When Br substituting for S (site 1 of 2) in PbSnSSe in Cm (1 in 9) is calculated with HSE, the theoretical largest eigenvalue gap in the neighborhood of the Fermi level is 0.486 eV and the theoretical gap between the highest occupied and lowest unoccupied levels is 0.000 eV.
When the Ge_Al defect in lanthanum aluminate (LaAlO₃) in Imma (25% Ge) is calculated with HSE, the theoretical largest eigenvalue gap in the neighborhood of the Fermi level is 4.840 eV and the theoretical gap between the highest occupied and lowest unoccupied levels is 0.000 eV. In the lab, undoped LaAlO3 (amorphous) shows a band gap of 5.6 eV.
When the Nb_Hf defect in F₆HfMn in R3̄ (1 in 4) is calculated with DD-r2SCANH (remark: doubtful), the theoretical largest eigenvalue gap in the neighborhood of the Fermi level is 5.879 eV.
When the In_Al defect in AlGaN₄Sc₂ in I4̄ (1 in 4) is calculated with DFT-LDA, the theoretical largest eigenvalue gap in the neighborhood of the Fermi level is 2.672 eV and the theoretical gap between the highest occupied and lowest unoccupied levels is 2.672 eV.
When the P_Te defect (next to 2 Ac, 3 Na and 1 Sb) in AcNa₂SbTe₄ in P2/m (1 in 16) is calculated with HSE (remark: doubtful: the cells may differ in a second way, such as a distortion that only some of them made, so their differences needn't come from the stated change), the theoretical largest eigenvalue gap in the neighborhood of the Fermi level is 1.480 eV.
We ran HISS on Bi substituting for V in Rb2VAs2 in Ibam (1 in 6) (remark: doubtful) and found that its theoretical largest eigenvalue gap in the neighborhood of the Fermi level is 0.737 eV.
We ran HSE on the neutral V_Se defect (6-fold site) in a sheet of Bi₂SSe₂ (35-atom cell) and found that its theoretical largest eigenvalue gap in the neighborhood of the Fermi level is 0.931 eV and its theoretical gap between the highest occupied and lowest unoccupied levels is 0.931 eV.
We ran HSE on Ca substituting for Zr (8-fold site) in Zr3GeO8 in I-42m (1 in 6) and found that its theoretical largest eigenvalue gap in the neighborhood of the Fermi level is 4.066 eV, its theoretical gap between the highest occupied and lowest unoccupied levels is 0.748 eV, its total spin magnetic moment of the cell is 2 μ_B and its max. atomic spin moment ms is 0.447 μ_B.
We ran HSE on a neutral Sc-on-Al antisite in YSc4Al2N7 in C2/m (42-atom cell) and found that its theoretical largest eigenvalue gap in the neighborhood of the Fermi level is 1.388 eV and its theoretical gap between the highest occupied and lowest unoccupied levels is 1.388 eV.
When the S_N defect in CdCsN₃O₆ in R3 (16.7% S) is calculated with DSH, the theoretical largest eigenvalue gap in the neighborhood of the Fermi level is 4.461 eV, the theoretical gap between the highest occupied and lowest unoccupied levels is 4.461 eV, the total spin magnetic moment of the cell is 1 μ_B and the max. atomic spin moment ms is 0.200 μ_B.
When BrCClN₂Sr₂ in Cm is calculated with TM, the theoretical largest eigenvalue gap in the neighborhood of the Fermi level is 4.018 eV and the theoretical gap between the highest occupied and lowest unoccupied levels is 4.018 eV.
When tetradymite Bi₂STe₂ is calculated with r2SCAN+rVV10, the theoretical largest eigenvalue gap in the neighborhood of the Fermi level is 0.561 eV and the theoretical gap between the highest occupied and lowest unoccupied levels is 0.561 eV. Experimentally, Bi2STe2 (R-3m) has a band gap of 0.22 eV (polycrystal, from the Seebeck coefficient against temperature).
When the O_S defect in Cs₃KS₂ in P4̄m2 (1 in 8) is calculated with GGA-PBEsol, the theoretical largest eigenvalue gap in the neighborhood of the Fermi level is 1.628 eV and the theoretical gap between the highest occupied and lowest unoccupied levels is 1.628 eV.
We ran vdW-DF3-opt1 on rocksaline MgMoN₂ and found that its theoretical largest eigenvalue gap in the neighborhood of the Fermi level is 0.768 eV and its theoretical gap between the highest occupied and lowest unoccupied levels is 0.768 eV.
We ran DFT-LDA on the neutral V_S defect (site 2 of 3) in CuS₄SrTa in P2₁/m (28-atom cell) and found that its theoretical largest eigenvalue gap in the neighborhood of the Fermi level is 1.669 eV and its theoretical gap between the highest occupied and lowest unoccupied levels is 1.669 eV.
When the C_N defect in AlNO₈SiY₄ in P2₁/c (1 in 4) is calculated with HSE, the theoretical largest eigenvalue gap in the neighborhood of the Fermi level is 2.219 eV, the theoretical gap between the highest occupied and lowest unoccupied levels is 2.219 eV, the total spin magnetic moment of the cell is 1 μ_B and the max. atomic spin moment ms is 0.420 μ_B. Experimentally, undoped AlNO8SiY4 (P21/c) has a band gap of 4.56 eV (powder, 295 K, diffuse reflectance).